First-principles data

compound; space group; case; method; remark; result; measured
MnBr2; -; sheet; PBEsol; not the ground state; "mean in-plane stiffness (2D Young's modulus) 30.82 N/m; highest spin moment of any atom 4.302 μ_B"; -
rhombohedral BaTiO3; -; under uniaxial strain of -1.6% in the [0001] direction; PBE; -; atomic volume 13.3 Å³/atom; unstrained BaTiO3 (R3m): volume = 12.84 Å³/atom (diffraction)
famatinite Cu3SbS4; I-42m, no. 121; +3% (100) biaxial strain, out-of-plane dimension fixed; PBEsol; -; "near-Fermi-level density of states (DOS, window half-width ≈ 0.2 eV) 0.320 states/eV per atom; ΔE vs. the undeformed cell 16.60 meV per atom; average in-plane normal stress (+ tensile, − compressive) 4.515 GPa"; -
rocksalt InN; -; under uniaxial strain of -0.8% in the [001] direction; MACE-MPA-0 (machine-learned potential); without LO-TO splitting; highest optical phonon frequency at Γ 247 1/cm; InN (F-43m): highest zone-centre phonon = 457 cm⁻¹ (film, Raman scattering)
Si2CO6; C2, no. 5; -; LDA; without LO-TO splitting; highest optical phonon frequency at Γ 1182 1/cm; -
In2GaAlAs4; Pmm2; -; PBE; -; softest optical mode frequency at q = 0 (negative if unstable) 52.94 1/cm; -
Y3BiO4Se2; Amm2; +0.5% biaxial strain in the (010) plane; PET-MAD-S 1.6 (machine-learned potential); -; atomic volume 18.0 Å³/atom; -
Fe3Zn; Pm-3m, no. 221; in the Fe3Ag lattice; LDA; -; computed band gap Eg 0.00 eV; -
Bi2Se2Te; -; sheet, +0.75% biaxial strain in its plane; HSE06@PBE; -; computed minimum direct energy gap 1.745 eV; -
ordered MgSe0.75Te0.25; Cm, no. 8; biaxially strained by -3% in the (001) plane; PBEsol; -; atomic volume 27.0 Å³/atom; -
Ba3HfTi2O9; Amm2, no. 38; under uniaxial strain of +2% in the [001] direction; PBEsol; -; conduction-band effective mass 0.85 m0; -
GaBAsP; R3m, no. 160; under uniaxial strain of -0.75% in the [1-100] direction; LDA; -; "ΔE vs. the undeformed cell 0.558 meV per atom; longitudinal stress in uniaxial tension (+) or compression (−) -1.449 GPa"; -
MnZn; Pm-3m, no. 221; in the AgZn lattice; LDA; -; net spin moment 1.71 μB per atom; -
CdSc2Si2O8; P-3c1; -; MACE-MPA-0 (machine-learned potential); -; atomic volume 14.7 Å³/atom; -
GaSe; -; sheet, isotropic in-plane strain of -1%; PBEsol; -; "mean nearest-neighbour distance 2.439 Å; out-of-plane distance between the outermost atoms 4.819 Å; min. Ga–1NN distance 2.430 Å; longest Ga bond length in the first coordination shell 2.448 Å"; -
HfSSe; P3m1; +3% biaxial strain in the (0001) plane; PBE0; -; computed band gap Eg 2.17 eV; -
Zr3Ag3In2; Pmm2; -; PBEsol; -; "ρ_calc 8.622 g/cm^3; mean nearest-neighbour distance 2.952 Å; a 5.012 Å; length of lattice vector b 6.264 Å; c-axis length 5.073 Å; ⟨d⟩ from the In site to its 12 NNs 3.047 Å"; -
TiS2; -; sheet; r2SCAN; doubtful; softest optical mode frequency at q = 0 (negative if unstable) 114.1 1/cm; -
ordered Sc0.5In0.5N; P4/mmm, no. 123; +3% axial strain along [001] at fixed cross-section; SevenNet-0 (machine-learned potential); without LO-TO splitting; highest optical phonon frequency at Γ 406 1/cm; -
ordered CdTe0.25S0.75; P-43m, no. 215; -; LDA; -; atomic volume 26.5 Å³/atom; -
TiSi3C4; P3m1; -; PBE; -; reciprocal of the direction-averaged inverse hole effective mass 0.601 m0; -
hexagonal close-packed Tl; -; pressure: 3 GPa; SevenNet-l3i5 (machine-learned potential); -; atomic volume 28.5 Å³/atom; Tl (P63/mmc) at ambient pressure: volume = 28.04 Å³/atom (5 K, diffraction)
ordered Ge0.5Si0.5S2; I-4, no. 82; -; mBJ; -; reciprocal of the direction-averaged inverse hole effective mass 1.642 m0; -
CoPd3Ge2Si2; Pm, no. 6; -; PBEsol; -; atomic volume 14.4 Å³/atom; -
InGa2N3; P3m1, no. 156; -; LDA; -; computed band gap Eg 0.58 eV; -
MnS; P63/mmc, no. 194; -; r2SCAN+rVV10; -; highest spin moment of any atom 4.220 μ_B; MnS (α, Fm-3m): ordered moment = 5 μB (for Mn, 4.2 K)
LaSbN2I2; Pmm2, no. 25; pressure: 4 GPa; vdW-DF; doubtful; near-Fermi-level density of states (DOS, window half-width ≈ 0.2 eV) 0.378 states/eV per atom; -
CdSnSe2; P4/nmm, no. 129; -; rev-vdW-DF2; -; "ρ_calc 6.017 g/cm^3; mean nearest-neighbour distance 2.781 Å; a 5.216 Å; c-axis length 7.895 Å; ⟨d⟩ from the Se site to its 4 NNs 2.827 Å"; -
ordered GaP0.5As0.5; P3m1, no. 156; +2.4% (0001) biaxial strain, out-of-plane dimension fixed; GW (G0W0 from PBE); -; computed band gap Eg 1.02 eV; unstrained GaP0.5As0.5 (alloy, F-43m): band gap = 2.05 eV
In2NAs; R3m, no. 160; biaxially strained by -3% in the (11-20) plane; optB88-vdW; doubtful; average Fermi velocity 3.692 10⁵ m/s; -
BaAlSiH; P3m1, no. 156; biaxially strained by -0.5% in the (0001) plane; LDA; -; atomic volume 19.8 Å³/atom; -
NaNiAs3O9; P-6c2, no. 188; -; r2SCAN; -; highest spin moment of any atom 1.720 μ_B; -